C$_5$H$_8$N$_4$O$_4$ (Cc), under an applied pressure of 2 GPa
functional: HSE06+D3(BJ)
effective mass of electrons: 3.60 m0

ordered Mg$_{0.25}$Cd$_{0.75}$S$_{0.25}$Se$_{0.75}$ (P3m1), biaxial ε$_∥$ = -4.5%, (0001) plane
functional: r2SCAN
effective mass of electrons: 0.15 m0

BaAlBO3F2 (P63/m), at 4 GPa
functional: HSE06
effective mass of electrons: 0.45 m0

C14H8O2 (P21/c)
functional: mBEEF
remark: doubtful
effective mass of electrons: 2.81 m0

Ge$_7$S$_6$Se (R-3)
functional: mBEEF
remark: doubtful
effective mass of electrons: 0.18 m0

Al3Ga3S6TeSe2 (Cm), +3% biaxial strain in the (001) plane, other dimensions held
functional: PBEsol
effective mass of electrons: 0.22 m0

ZnAl$_3$AsTe$_4$ (P1)
functional: AK13
remark: doubtful
effective mass of electrons: 0.51 m0

C$_{10}$H$_5$ClO$_3$ (P-1)
functional: r2SCAN+D3(BJ)-ATM
effective mass of electrons: 7.00 m0

Hf$_2$RuPdAs$_2$ (I-42d)
functional: HLE16
effective mass of electrons: 0.16 m0

CaNaAuGeS$_4$ (C2), biaxial ε$_∥$ = -3%, (010) plane
functional: r2SCAN
effective mass of electrons: 0.54 m0

MgCdZn2S4 (I-42m)
functional: SCAN+rVV10
effective mass of electrons: 0.21 m0

RuO$_4$ (C2/c), under an applied pressure of 2 GPa
functional: SCAN
effective mass of electrons: 2.35 m0

Ba$_2$OTe (P4/nmm), biaxial ε$_∥$ = -2%, (001) plane
functional: r2SCAN
effective mass of electrons: 0.38 m0

Sr2Ca2AsBiO (I4mm)
functional: PBEsol+D3(BJ)
effective mass of electrons: 0.17 m0

C$_{11}$H$_{24}$Cl$_6$Tl$_2$Te$_2$ (P-1)
functional: rVV10
effective mass of electrons: 1.48 m0

wurtzite CdS (P63mc), +0.5% uniaxial strain along [1-100]
functional: PBEsol
effective mass of electrons: 0.12 m0
observed: unstrained CdS (P63mc): electron mass = 0.2 m_e (0 K)

K2NaLaF6 (I4/m), +0.75% biaxial strain in the (001) plane
functional: PBEsol
effective mass of electrons: 0.57 m0

Hg$_3$Bi$_2$S$_2$Cl$_8$ (C2/m), biaxial ε$_∥$ = +0.8%, (100) plane
functional: r2SCAN+D3(BJ)
effective mass of electrons: 1.36 m0

BaSrZrS4 (P21/m)
functional: r2SCAN
effective mass of electrons: 0.70 m0

Ba4HfSn2RuO12 (R-3m)
functional: PBEsol
remark: doubtful
effective mass of electrons: 4.06 m0

Y$_2$Zr$_2$O$_7$ (C2/m)
functional: optPBE-vdW
effective mass of electrons: 0.52 m0

BeMnO$_2$ (I-42d)
functional: r2SCAN
remark: not the ground state
effective mass of electrons: 0.38 m0

SrTiO3 (I4/m)
functional: LAK
remark: doubtful
effective mass of electrons: 2.77 m0
observed: SrTiO3 (Pm-3m): electron mass = 1.5 mₑ (a cyclotron mass, at a low temperature, by quantum oscillations, on electron-doped single crystals)

Fr$_3$KBr$_4$ (Cmmm), [010] axis strained uniaxially by -1.5%
functional: rSCAN
effective mass of electrons: 0.36 m0